Simulation summary

With SevenNet-l3i5 (machine-learned potential), we obtain for orthorhombic WTi2VSi4 (Pmm2) ((001)-plane biaxial strain: -1.5%) (remark: doubtful: it relaxed to a cell whose proportions differ from the given one's by over 8%) a volume of 14 Å³ per atom. Calculations on monoclinic ordered InP0.2As0.8 (Cm) with MACE-MPA-0 (machine-learned potential) (remark: without LO-TO splitting) yield a top optical phonon of 298 cm⁻¹. With PET-OMat-S (machine-learned potential), we obtain for cubic Cu2IrGa (Fm-3m) a lowest optical phonon at the zone centre (negative if imaginary) of 119.2 cm⁻¹. With GGA-PBE, we obtain for TiSiO4 (Pmma) (+2.25% biaxial strain in the (001) plane) (remark: doubtful) a mean electron mass of 1.38 electron masses. With SevenNet-0+D3(BJ) (machine-learned potential), we obtain for orthorhombic TaNbO5 (Pmm2) (-0.5% [001] uniaxial strain) (remark: doubtful) a volume of 13 Å³ per atom. With PBE0@PBE, we obtain for cubic potassium tantalate (+1.6% biaxial strain parallel to (001), zero out-of-plane strain) a theoretical smallest direct gap of 5.106 eV. In the lab, unstrained KTaO3 (Pm-3m) shows a smallest direct gap of 4.15 eV (295 K, spectroscopic ellipsometry). With LDA, we obtain for Ag (Im-3m) a mean Fermi velocity of 13.97 10⁵ m/s, an elastic constant C11 of 126.7 GPa, an elastic constant C12 of 139.1 GPa and an elastic constant C44 of 76.18 GPa. With optB88-vdW, we obtain for tetragonal hafnium silicon telluride (HfSiTe) (P4/nmm) (remark: without LO-TO splitting) a top optical phonon of 319 cm⁻¹. With rev-vdW-DF2, we obtain for monoclinic Sn2OF2 (C2/m) (+1.6% biaxial strain parallel to (100), zero out-of-plane strain) an energy relative to the unstrained cell of 0.721 meV/atom and a mean in-plane stress, positive in tension of 0.834 GPa. With GGA-PBE, we obtain for cubic KLaHfTiO6 (F-43m) (remark: doubtful: it includes the strain energy of another functional's geometry) an energy of formation of -3.0 eV per atom. Calculations on ilmenite-type LiNbO3 (R-3) (+2.4% biaxial strain in the (0001) plane, other dimensions held) with HSE06@PBE yield a theoretical band gap of 5.9 eV. In experiments on unstrained LiNbO3 (R3c), the optical gap is 3.81 eV (optical absorption). Calculations on tetragonal ordered Sn0.125Ge0.125Si0.75 (P-42m) with r²SCAN yield a volume of 22 Å³ per atom. Calculations on rhombohedral PdAu2In3 (R3m) with PET-MAD-S 1.6 (machine-learned potential) yield a volume of 22 Å³ per atom. With PBE+D3(BJ), we obtain for B8 barium oxide a theoretical band gap of 2.4 eV. In the lab, BaO (rocksalt, Fm-3m) shows a band gap of 4.0 eV. With GGA-PBE, we obtain for orthorhombic NaBiZr2O6 (Amm2) a hole mass (harmonic mean over directions) of 1.889 m_e. With vdW-DF2, we obtain for rhombohedral YLuO3 (R-3c) a hole mass (harmonic mean over directions) of 0.840 m_e. With LDA, we obtain for rhombohedral antimony (Sb) (R-3m) (remark: doubtful: it includes the strain energy of another functional's geometry) an energy relative to the R-3m structure of 9.69 meV/atom. Calculations on orthorhombic ordered Nb0.75Ta0.25O2 (C222) with GGA-PBE yield a density of states within about 0.4 eV of the Fermi level of 0.203 states/eV per atom. Calculations on triclinic MnIrB2P2 (P1) with PET-OMat-S (machine-learned potential) (remark: doubtful) yield a volume of 11 Å³ per atom. Calculations on hcp lithium (P6_3/mmc) with RPBE+D3 yield a density of states within about 0.2 eV of the Fermi level of 0.489 states/eV per atom and a mean Fermi velocity of 7.696 10⁵ m/s. With SCAN, we obtain for cubic CuAlCr4S8 (F-43m) (at 12 GPa) a theoretical band gap of 0.2 eV. With PBE+D3(BJ), we obtain for cubic NaBaLaTeO6 (F-43m) (remark: doubtful) a mean electron mass of 5.22 electron masses. Calculations on orthorhombic TaIrO4 (Pmn2_1) with GGA-PBE yield a density of states within about 0.4 eV of the Fermi level of 0.351 states/eV per atom. Calculations on orthorhombic Ti2TaWAl8 (Imm2) with GGA-PBE yield a density of states within about 0.4 eV of the Fermi level of 0.491 states/eV per atom.